First-principles data

Ti3MoCo2 (Fmm2), +3% uniaxial strain along [100] by EAM (force field) => volume 15.3 Å³/atom
PtPdSi2 (Pmn21), uniaxial strain ∥ [100]: +2.4% by revPBE => volume 15.6 Å³/atom
AuGaAl (F-43m), +1.5% biaxial strain parallel to (001) by PBEsol => volume 18.4 Å³/atom
Fe2CoPt (Pmmm) by EAM (force field) => volume 11.9 Å³/atom
MnP-type NiSi (Pnma), at 4 GPa by r2SCAN => volume 11.6 Å³/atom; vs lab value: NiSi (Pnma) at ambient pressure: volume 12.09 Å³/atom (diffraction)
nickel monogermanide (P6/mmm) by PET-OMat-S (machine-learned potential) => volume 14.4 Å³/atom; vs lab value: NiGe (Pnma): volume 13.40 Å³/atom (diffraction)
Sn5Si (P3m1) by PBEsol => volume 32.0 Å³/atom
SrCaTiO4 (I4mm), -2% biaxial strain parallel to (001) by rigid-ion Morse (force field) => volume 12.9 Å³/atom
SrMgH4 (P4/mmm) by PBE => volume 12.6 Å³/atom
4H-germanium, -3% biaxial strain parallel to (0001) by rSCAN => volume 21.8 Å³/atom; vs lab value: unstrained Ge (Fd-3m): volume 22.64 Å³/atom (298 K, diffraction)
hcp titanium, +0.8% biaxial strain parallel to (0001) by MEAM (force field) => volume 17.8 Å³/atom; vs lab value: unstrained Ti (P63/mmc): volume 17.66 Å³/atom (diffraction)
SrPd2As2 (I4/mmm), +1% biaxial strain in the (001) plane by PET-OMat-S (machine-learned potential) => volume 20.6 Å³/atom
Mn3P4O6F6 (I-43m) by PBE+U => volume 15.2 Å³/atom
MnCoSi2O6 (C2/c) by PBE+U => volume 11.9 Å³/atom
fcc copper by PW91 => volume 11.9 Å³/atom; vs lab value: volume 11.83 Å³/atom (diffraction)
rock salt argentous fluoride by SevenNet-l3i5 (machine-learned potential) => volume 15.9 Å³/atom; vs lab value: volume 14.89 Å³/atom (diffraction)
anatase-type zirconium(IV) oxide by PBEsol => volume 14.1 Å³/atom; vs lab value: ZrO2 (P21/c): volume 11.72 Å³/atom (diffraction)
CuAu-ordered InGaSb2 by PBE => volume 33.2 Å³/atom
CuIn2 (P-3m1) by RPBE => volume 22.2 Å³/atom
PbAl2ZrO6 (Imm2) by MACE-MPA-0 (machine-learned potential) => volume 11.0 Å³/atom
Mo2Si5C7 (R3m), 2 GPa by SevenNet-l3i5 (machine-learned potential) => volume 11.1 Å³/atom
WMoS4 (Pm), +2.25% biaxial strain in the (001) plane by rev-vdW-DF2 => volume 18.6 Å³/atom
A15 Ti3Ir by r2SCAN => volume 15.6 Å³/atom; vs lab value: volume 15.64 Å³/atom (diffraction)
karrooite (magnesium dititanate), +0.5% biaxial strain parallel to (001) by GFN1-xTB (tight binding) => volume 10.0 Å³/atom; vs lab value: unstrained MgTi2O5 (Cmcm): volume 11.37 Å³/atom (diffraction)